Computed values

C₈H₆F₃NO (space group P1̄, no. 2) | PET-OMat-S+D3(BJ) (machine-learned potential) | volume per atom 10.0 A^3/atom; vs experimental value: volume = 10.30 Å³/atom (150 K, diffraction)
CBrN (space group Pmmn, no. 59), biaxially strained by +1.6% in the (010) plane, cell otherwise fixed | rVV10 | energy relative to the unstrained structure 1.674 meV per atom | average in-plane stress (σxx + σyy)/2 (tensile > 0) 0.731 GPa
Al6N2P3As (space group P3m1), at 8 GPa | DFT (LDA) | reflectance (589 nm) 27.44 % | 589 nm refractive index 3.195 | optical constant k at λ = 589 nm 0.127 | 193 nm refractive index 1.875 | optical constant k at λ = 193 nm 2.676
AlCs₂F₆ (space group P3̄m1, no. 164), under 15 GPa | DFT-PBEsol | mean density of states in a window of roughly ±0.2 eV centred on EF 0.971 states/eV per atom | G_VRH 25.41 GPa | polycrystalline Young's modulus (Hill) 70.41 GPa | elastic tensor component C11 130.8 GPa | elastic tensor component C12 81.79 GPa | elastic tensor component C13 94.11 GPa
P₉Se₄S₂ (space group P1̄, no. 2) | DFT-PBEsol | mean density of states in a window of roughly ±0.4 eV centred on EF 0.239 states/eV per atom
BaLi₂SiO₄ (space group I4̄2m, no. 121), constrained to the Li₂BaGeO₄ lattice | DD-r2SCANH | calculated VBM–CBM gap 7.87 eV
Ta₂Nb₄As₃Bi₃ (space group Cm, no. 8) | PET-OMAD-S (machine-learned potential) (remark: without LO-TO splitting) | ω_max(Γ) 260 cm-1
C₄H₁₂Cl₂CuN₂₀ (space group P4nc, no. 104) | HSE06+D3(BJ) | net magnetization 0.03 μ_B/atom
BaAu5 (space group P6/mmm) | DFT-PBEsol (remark: without LO-TO splitting) | ω_max(Γ) 148 cm-1
Pd3TeS3Se2 (space group P3m1) | HSE06+D3(BJ) | mean density of states in a window of roughly ±0.2 eV centred on EF 0.285 states/eV per atom
ordered Cs₀.₅Rb₀.₅ZnSb₀.₅P₀.₅ (space group P3̄m1, no. 164) | SOGGA | ΔEf -0.27 eV per atom
Sn₂IrLiO₆ (space group R3, no. 146) | DFT-r2SCAN | crystal density 7.833 g/cm³ | mean nearest-neighbour distance 2.032 Å | cell parameter a 5.271 Å | average of the 6 shortest interatomic distances from the Sn site 2.093 Å
MoMgN₂ (space group P6̄m2, no. 187) | mTASK | calculated VBM–CBM gap 0.00 eV
GaNiKF₆ (space group P312, no. 149), moments aligned ↑↑↓ | DFT (LDA) | net magnetization 0.07 μ_B/atom
NbAlPb₂O₆ (space group Fm3̄m, no. 225), constrained to the Ba₂AlNbO₆ lattice | DFT-HSE06 (remark: doubtful) | average electron effective mass 0.59 m_0
Ni₂Co₂Fe (space group R3m, no. 160), under biaxial strain of -1.5% in the (0001) plane | PBEsol+DMFT | calculated VBM–CBM gap 0.00 eV
Al₇Ni₂Nb₂Ta (space group Cm, no. 8) | MACE-MPA-0 (machine-learned potential) | B0 159 GPa
In₆N₅As (space group P31m, no. 157), -0.8% uniaxial strain parallel to [112̄0] | DFT-r2SCAN | energy relative to the unstrained structure 0.481 meV per atom | uniaxial stress σ (positive in tension) -1.026 GPa
Al₂Cu₃Co₃Ni₂ (space group Pm, no. 6) | DFT-r2SCAN | volume per atom 11.7 A^3/atom
NdMg2La (space group Fm-3m) | DFT-r2SCAN (remark: not the ground state) | ΔEf -0.08 eV per atom
MgIrRuCoC (space group Pmmm) | PBEsol+DMFT | long-time d-shell moment in the paramagnet (maximum over sites) 0.529 μB | maximum short-time (τ = 0) d-shell moment 1.507 μB | quasi-particle mass in units of the bare band mass 1.573
Mg2MnWO6 (space group P21/c), spins ferromagnetic | DFT-r2SCAN | cell parameter a 5.144 Å | cell length b 5.317 Å | unit-cell parameter c 9.290 Å | crystal density 6.007 g/cm³ | mean nearest-neighbour distance 1.958 Å | lattice angle β of the conventional cell 123.5 °
Mg₂BeSeTe₂ (space group Imm2, no. 44), biaxially strained by +2.4% in the (010) plane, cell otherwise fixed | HSEsol | calculated VBM–CBM gap 2.52 eV
brookite TiO₂ (space group Pbca, no. 61), +0.75% uniaxial strain parallel to [100] | rigid-ion Morse (force field) | volume per atom 10.8 A^3/atom; vs experimental value: unstrained TiO2 (Pbca): volume = 10.72 Å³/atom (diffraction)